crystal	symmetry	case	theory	result	measured
Pb7Se3Te4	#160	-	HSE06	calculated direct band gap 0.976 eV	-
SnTl2SeTe	#11	using the K2SnSeTe cell parameters	r²SCAN	calculated direct band gap 0.724 eV	-
ZrYNO2	#24	at 8 gigapascals	HSE06	calculated direct band gap 4.082 eV	-
LuYCl2Br4	#5	-0.75% (001) biaxial strain	r2SCANh	calculated direct band gap 5.320 eV	-
Rb4O8ICl3	#44	-2% axial strain in the [010] direction	r²SCAN	calculated direct band gap 1.925 eV	-
AuCl3	#14	-	GW (G₀W₀@PBEsol)	calculated direct band gap 2.928 eV	-
CdI2-type HfSe2	-	-	r2SCANh	calculated direct band gap 2.311 eV	smallest direct gap 2.02 eV (1T, reflectivity)
In2LiAsS2	#119	-	HSE06	calculated direct band gap 1.574 eV; hole effective mass (harmonic mean over directions) 0.357 m_0	-
KZnP	P-6m2	-	r2SCAN0+SOC	calculated direct band gap 2.495 eV	-
AuAsS	#29	+3% (001) biaxial strain	HSE06+D3	calculated direct band gap 1.375 eV; elastic strain energy 12.38 meV atom⁻¹; mean in-plane stress (negative in compression) 2.902 GPa	-
AlNaSe2	#122	under uniaxial strain of +1.6% in the [110] direction, other dimensions fixed	DD-PBE0	calculated direct band gap 4.177 eV	-
C3H2F6O4S2	#4	at 2 gigapascals	sX-LDA	calculated direct band gap 7.019 eV	-
ordered Sn0.25Si0.75S2	#5	using the SnSi3Se8 cell parameters	N12	calculated direct band gap 2.405 eV	-
Mg8SeTe7	Fmm2	-0.75% biaxial strain in the (100) plane	DD-RSH-CAM	calculated direct band gap 3.551 eV	-
TiHgCu2S2Se2	#42	-	r²SCAN	calculated direct band gap 0.478 eV	-
CsGeO6Br	#149	using the CsGeO6I cell parameters	LDA	calculated direct band gap 1.147 eV	-
SnPb2I6	#166	-	HSE06	calculated direct band gap 2.644 eV	-
SiCl4	#217	-	DD-r2SCANH	calculated direct band gap 10.64 eV	-
CH7P7O4	#7	at 4.5 gigapascals	HSEsol	calculated direct band gap 1.864 eV	-
SrSiCl6	#225	using the BaSiCl6 cell parameters	LDA	calculated direct band gap 2.156 eV	-
SnSb2O6	#15	-	HSE06	calculated direct band gap 0.329 eV	-
triclinic tetrathiafulvalene (C6H4S4)	-	at 3 gigapascals	r2SCAN+D3(BJ)	calculated direct band gap 1.562 eV	-
Ga2SeS	P21/m	-	r2SCAN+D3(BJ)	calculated direct band gap 1.689 eV	-
kappa-Al2O3	-	-	LDA	calculated direct band gap 5.110 eV	Al2O3 (α, R-3c): band gap 8.8 eV (direct)